First-principles data

crystal; space group; system; method; V/N [A^3/atom]; experiment
hcp Cu; -; biaxially strained by -2.4% in the (11-20) plane; GFN1-xTB (tight binding); 13.8; unstrained Cu (Fm-3m): volume = 11.58 Å³/atom (diffraction)
Ni1 Se1; Fm-3m, cubic; biaxially strained by +1.5% in the (001) plane; PET-OMAD-S (machine-learned potential); 15.0; unstrained Ni1 Se1 (P63/mmc): volume = 15.51 Å³/atom (diffraction)
CaIrO3-type Ga2O3; Cmcm; -; DFT-PBE; 9.7; Ga2O3 (C2/m): volume = 10.44 Å³/atom (273 K, diffraction)
Si1 Zr3; P42/n, tetragonal; -; CHGNet 0.3.0 (machine-learned potential); 20.8; -